DFT results

Compound, Theory, Average volume per atom [Å³ per atom], experimental value
bertrandite (Be4Si2O7(OH)2), DFT-r2SCAN, 9, volume = 8.94 Å³/atom (diffraction)
cubic magnesium stannide, rVV10, 27, volume = 25.73 Å³/atom (diffraction)